Computed values

- CSi₇ (space group #115): GGA-PBEsol mean atomic volume 17.3 Å3/atom
- zinc telluride (ZnTe), -0.8% (001) biaxial strain: GGA-PBEsol mean atomic volume 27.7 Å3/atom [observed: unstrained ZnTe (F-43m): volume = 28.22 Å³/atom (diffraction)]
- Ti₃W₅ (space group #155): AM05 mean atomic volume 15.8 Å3/atom
- calcium cyanamide (CaCN₂) (space group #166), -0.8% (0001) biaxial strain: PET-OMAD-S (machine-learned potential) mean atomic volume 14.1 Å3/atom [observed: unstrained CaCN2 (R-3m): volume = 14.54 Å³/atom (diffraction)]
- wurtzite AlN (space group P63mc), -0.75% biaxial strain in the (0001) plane: GGA-PBEsol mean atomic volume 10.3 Å3/atom [observed: unstrained AlN (P63mc): volume = 10.43 Å³/atom (diffraction)]
- GaIn₂P₂As (space group #119): GGA-PBEsol mean atomic volume 24.4 Å3/atom
- Ge₃Si (space group #115), +4.5% [001] uniaxial strain: MS2 mean atomic volume 22.6 Å3/atom
- LuLaS₂ (space group #123): r2SCAN+rVV10 mean atomic volume 22.4 Å3/atom
- AlCu (space group #221): GGA-PBE mean atomic volume 13.5 Å3/atom [observed: AlCu (C2/m): volume = 14.03 Å³/atom (diffraction)]
- 4H-carbon: DFT-LDA mean atomic volume 5.5 Å3/atom [observed: C (Fd-3m): volume = 5.67 Å³/atom (283 K, diffraction)]
- B1 strontium selenide: LDA+SOC mean atomic volume 28.9 Å3/atom [observed: volume = 30.23 Å³/atom (diffraction)]
- Co₂YSi₂ (space group #139): DFT-LDA mean atomic volume 13.9 Å3/atom